DFT results

| crystal | symmetry | system | method | remark | theoretical bandgap energy [eV] | measured |
|---|---|---|---|---|---|---|
| CdZn9 | Amm2 | - | r2SCAN meta-GGA | - | 0.00 | - |
| SSeZr | P3m1 | uniaxial strain ε = +2.4% along [11-20] | HSE06 hybrid DFT | - | 1.12 | unstrained SSeZr (alloy, P-3m1): band gap 1.32 eV (optical absorption) |
| niobium(V) oxide | Pmmn | - | HSE06 hybrid DFT | - | 3.63 | Nb2O5 (phase not stated): band gap 3.4 eV (approximate) |
| Al2GaIn2Sb5 | Cm | (001)-plane biaxial strain: -4.5% | r2SCAN meta-GGA | - | 0.48 | - |
| K2O7Zn6 | P42/mnm | (100)-plane biaxial strain: +0.75% | r2SCAN meta-GGA | - | 1.35 | - |
| rock-salt strontium selenide | - | - | HSE06@PBE | - | 3.08 | band gap 3.81 eV (NaCl type, single crystal, 2 K, indirect, X conduction band to Γ valence band) |
| CdF3HMg | Cmcm | lattice fixed to that of MgZnHF3 | optB88-vdW | - | 5.00 | - |
| antimony triselenide | C2/m | - | PBE+D3(BJ) | doubtful: the gap is so narrow that the bands may be crossed or inverted | 0.13 | Sb2Se3 (phase not stated): band gap 1.2 eV (direct, approximate value) |
| GeO8SiSn2 | P1 | (010)-plane biaxial strain: +0.8% | r2SCAN meta-GGA | - | 3.22 | - |
| In2Ga2SSe3 | P3m1 | - | HSE06@PBE | - | 1.19 | - |
| Co5O12Sb | C2/m | strained +2.25% in shear between [010] and [001] | DFT-LDA | - | 0.00 | - |
| Mo3S6Se2W | Pm | uniaxial strain ε = +1% along [010] | PBE+D3(BJ) | - | 0.72 | - |